Calculated properties

CuAlCl4 in I-4 by vdW-DF3-opt2 -> E_form -1.3 eV atom⁻¹
FeMnSe2 in P-4m2 by rVV10 (remark: doubtful: the run may have ended in a false, metastable or unconverged electronic or spin state) -> E_form -0.2 eV atom⁻¹
C3Ge2Si4Sn3 in Cm by SG4 -> E_form 0.4 eV atom⁻¹
ordered Cd0.5Zn0.5S0.75Te0.25 in R3m by PBEsol -> E_form -0.6 eV atom⁻¹
AlCuGaHf in Pmmm by r2SCAN -> E_form -0.4 eV atom⁻¹
AlLuMgY in F-43m by LDA -> E_form -0.3 eV atom⁻¹
Cu3S4Sb in P-43m by HSE06 -> E_form -0.3 eV atom⁻¹; vs measured: Cu3S4Sb (I-42m): formation enthalpy = -248 kJ/mol (powder, 298 K, EMF)
TaTiSi2P2 in P4mm by vdW-DF-cx (remark: doubtful: it includes the strain energy of another functional's geometry) -> E_form -0.8 eV atom⁻¹
ordered Mg0.5Cd0.5Sc in P4/mmm by r2SCAN -> E_form -0.2 eV atom⁻¹
Be3MgSe3Te in Pmm2 by LDA -> E_form -0.8 eV atom⁻¹
ordered Hf0.25Zr0.75O2 in I-42m by PBEsol -> E_form -3.5 eV atom⁻¹
Cs2HgTe in Fm-3m by PBEsol -> E_form -0.8 eV atom⁻¹
MgTiPtIr in F-43m by SOGGA11 -> E_form -0.8 eV atom⁻¹
Mn2PtSn in F-43m by HSE06 (remark: not the ground state) -> E_form -0.3 eV atom⁻¹
BeAg2TiSe4 in I-4 by r²SCAN+rVV10 -> E_form -0.7 eV atom⁻¹
AgGaHg2 in R3m by HSE06 -> E_form 0.1 eV atom⁻¹
SrLi2GeS2Se2 in C2 by HSE06 -> E_form -1.3 eV atom⁻¹
Au3Sb in Pmmn by HSE06 -> E_form 0.1 eV atom⁻¹
ordered InAs0.5P0.25Sb0.25 in I-4 by r2SCAN -> E_form -0.3 eV atom⁻¹
MgHg3Te4 in P-43m by SCAN+rVV10 -> E_form -0.3 eV atom⁻¹
Cu2Se5Y2Zn in Cm by MACE-MPA-0 (machine-learned potential) -> E_form -0.9 eV atom⁻¹
Pb2Se6Te in C2/m by rVV10 -> E_form -0.1 eV atom⁻¹
NaRhTe2 in P-3m1 by RPA@r²SCAN -> E_form -0.7 eV atom⁻¹
Br3Cs2FHg in Immm by LDA -> E_form -1.7 eV atom⁻¹
As2LaMg2 in P-3m1 by r²SCAN+SOC -> E_form -1.1 eV atom⁻¹
ordered Cd0.4Zn0.6O in R3m by MACE-MPA-0 (machine-learned potential) -> E_form -1.4 eV atom⁻¹
ordered Lu2Si0.5Ge1.5O7 in R-3m by r²SCAN+D3(BJ) -> E_form -3.0 eV atom⁻¹
Mg2Pd2Zn in Immm by optB88-vdW (remark: doubtful: it includes the strain energy of another functional's geometry) -> E_form -0.6 eV atom⁻¹
Ag2BaS4Si in I222 by SCAN (remark: doubtful: it includes the strain energy of another functional's geometry) -> E_form -1.1 eV atom⁻¹
YAg2 in I4/mmm by r2SCAN -> E_form -0.3 eV atom⁻¹; vs measured: formation enthalpy = -79.8 kJ/mol (high-temperature direct synthesis calorimetry)
Hf2S4Se2Ti in P3m1 by HSE06+D3(BJ) -> E_form -1.7 eV atom⁻¹
Ru2ZnP in P4/mmm by HSE06 (remark: doubtful: it includes the strain energy of another functional's geometry) -> E_form -0.4 eV atom⁻¹